Calculated properties

| Compound | Symmetry | System | Functional | Remark | Result | expt. |
|---|---|---|---|---|---|---|
| orthorhombic GeS | No. 62 | - | r²SCAN+rVV10 | - | lattice constant a 10.60 Å; lattice constant b 3.607 Å; lattice constant c 4.426 Å | a = 10.481, b = 3.646, c = 4.299 Å (diffraction, on the paper's own axes) |
| Co₂Pt | - | thin (001)-oriented layer, with a thickness of about 11 Å | DFT-HSE06 | - | calculated band gap 0.00 eV | - |
| CdMg₂Zn₂O₅ | No. 5 | - | DFT-r2SCAN | - | mean distance from Zn to its 4 nearest neighbours 1.985 Å; mean distance from Mg to its 4 nearest neighbours 1.967 Å | - |
| Mo5Ag | C2/m | - | DFT (LDA) | - | density of states within about 0.2 eV of the Fermi level 0.668 states/eV per atom | - |
| Ce₂In | No. 194 | (112̄0) surface, t_film = 8.1 Å | SevenNet-l3i5 (machine-learned potential) | - | surface energy 0.39 J/m² | - |
| Ra2CuPoO6 | Fm-3m | neutral O vacancy, 40-atom cell, from the pure elements | DFT-PBEsol | doubtful | defect formation energy 0.53 eV | - |
| SrNiGe₃ | No. 107 | - | rev-vdW-DF2 | - | density of states within about 0.4 eV of the Fermi level 0.337 states/eV per atom | - |
| α-TeO₂ | No. 92 | (100) surface, t_film = 7.3 Å | DFT (LDA) | - | electron affinity 3.03 eV | - |
| IrPd₃ | No. 139 | neutral vacant Pd site (site 1 of 2), 32-atom simulation cell | HISS | - | density of states within about 0.4 eV of the Fermi level 0.796 states/eV per atom | - |
| CaSeO4 | Cmce | F substituting for O (site 1 of 3), 1 in 16 | DFT-PBEsol | - | substitution energy -0.55 eV | - |
| HfIrCoAl | No. 216 | - | PBEsol+DMFT | - | largest lasting moment of a d shell in the paramagnet 0.713 μB; largest instantaneous moment of a d shell 1.517 μB | - |
| SbGaS₂Te | No. 9 | - | N12 | - | calculated smallest direct gap 1.312 eV | - |